[AM05] alpha-MnMoO4: a-axis length = 10.417 Å, cell parameter along the b axis = 9.429 Å, lattice parameter c = 7.108 Å, angle β between lattice vectors a and c = 106.69 deg; vs experiment: a = 10.469, b = 9.516, c = 7.143 Å (single crystal, single-crystal X-ray diffraction, on the paper's own axes)
[OFR2] Ta2AlC MAX phase: a-axis length = 3.070 Å, lattice parameter c = 13.885 Å; vs experiment: a = 3.075, c = 13.83 Å
[PBEsol] apatite Ca5(PO4)3F: a-axis length = 9.343 Å, lattice parameter c = 6.844 Å; vs experiment: a = 9.367, c = 6.884 Å (fluorapatite, synthetic)
[optB86b-vdW] B1 NaH: a-axis length = 4.813 Å; vs experiment: a = 4.88 Å (rock salt, X-ray diffraction)
[r2SCAN+D4] Cs2NaBiCl6 (space group Fm-3m): a-axis length = 10.829 Å; vs experiment: a = 10.839 Å (cubic double perovskite, single crystal, 300 K, X-ray diffraction)
[HSEsol] B2 IrAl (space group Pm-3m): a-axis length = 2.968 Å; vs experiment: a = 2.977 Å (B2)
[LAK] K2Au2SnS4 (space group P-1): a-axis length = 7.441 Å, cell parameter along the b axis = 8.232 Å, lattice parameter c = 9.374 Å, α = 71.77 deg, angle β between lattice vectors a and c = 82.24 deg, γ = 68.65 deg
[BLYP] antifluorite Li2Te (space group Fm-3m): a-axis length = 6.608 Å; vs experiment: a = 6.504 Å (antifluorite)
[optB88-vdW] pyrite-type PtSb2 (space group Pa-3): a-axis length = 6.570 Å; vs experiment: a = 6.44 Å
[rVV10] zinc-blende GaSb: a-axis length = 6.249 Å; vs experiment: a = 6.1 Å (cubic)
[vdW-DF2] C15 LaRh2: a-axis length = 7.944 Å; vs experiment: a = 7.646 Å (C15, X-ray diffraction)
[PBE+D3] Ba3Gd2P4S16 (space group Pbcn): a-axis length = 18.983 Å, cell parameter along the b axis = 10.212 Å, lattice parameter c = 12.570 Å; vs experiment: a = 19.127, b = 10.28, c = 12.648 Å (293 K, diffraction, on the paper's own axes)